DFT results

L12 AuCu3; LAK; volume per atom: 14 Å³/atom [experiment: volume 13.08 Å³/atom (diffraction)]